Simulation summary

Formula  Space group  Case  Functional  Remark  Result  experiment
Cd4HfSnO8  P2/m  -  HSE  -  calculated widest gap near the Fermi level 2.468 eV; calculated gap between filled and empty levels 2.468 eV  -
Cu2GaAlSe4  I-42m  Cd substituting for Al, 1 in 5  r2SCAN+D3(BJ)-ATM  -  calculated widest gap near the Fermi level 0.731 eV; calculated gap between filled and empty levels 0.000 eV  undoped CuAl0.5Ga0.5Se2 (alloy): band gap 2.21 eV (single crystal, 10 K, from A exciton series, wavelength-modulated reflectivity)
InGa4AlSb6  P2  -  evGW0@r2SCAN  -  calculated widest gap near the Fermi level 1.008 eV; calculated gap between filled and empty levels 1.008 eV  -
Ga5Al3P8  Pm  Si_P defect (site 1 of 8), 1 in 16  r2SCAN+rVV10  doubtful: the moment doesn't fit the electron count, so bands are partly filled on this k-mesh  calculated widest gap near the Fermi level 1.203 eV; calculated gap between filled and empty levels 0.000 eV  -
CaPS3  P21/c  O_S defect (site 3 of 3), 1 in 24  HISS  doubtful: the cell isn't fully relaxed  calculated widest gap near the Fermi level 4.906 eV; calculated gap between filled and empty levels 4.906 eV  -
rhombohedral KNbO3  R3m  Sc substituting for K, 1 in 7  r²SCAN  -  calculated widest gap near the Fermi level 2.440 eV; calculated gap between filled and empty levels 0.000 eV  -
Mg2Cd2S3Se  R3m  Hg substituting for Cd (next to 1 S and 3 Se), 1 in 8  HSE  -  calculated widest gap near the Fermi level 2.039 eV; calculated gap between filled and empty levels 2.039 eV  -
antiferrodistortive STO  -  -  r2SCAN+D3(BJ)-ATM  -  calculated widest gap near the Fermi level 2.325 eV; calculated gap between filled and empty levels 2.325 eV  band gap 3.25 eV (perovskite, single crystal, 8 K, time-gated photoluminescence)
Ca2NbN3  Cmc21  C_N defect (5-fold site), 5.56% C  r2SCAN+D3(BJ)-ATM  -  calculated widest gap near the Fermi level 1.760 eV; calculated gap between filled and empty levels 0.932 eV  -
hexagonal molybdenum ditelluride  -  -  r²SCAN  -  calculated widest gap near the Fermi level 0.886 eV; calculated gap between filled and empty levels 0.886 eV  band gap 0.83 eV (2H hexagonal)
MgZnSnO4  Cm  S_O defect (site 5 of 6), 1 in 16  GW (G0W0 from r2SCAN)  doubtful  calculated widest gap near the Fermi level 1.661 eV  -
zinc(II) oxide  -  Sc_Zn defect, 1 in 18  HSE  -  calculated widest gap near the Fermi level 2.405 eV; calculated gap between filled and empty levels 0.000 eV  undoped ZnO (P63mc): band gap 3.2 eV (300 K)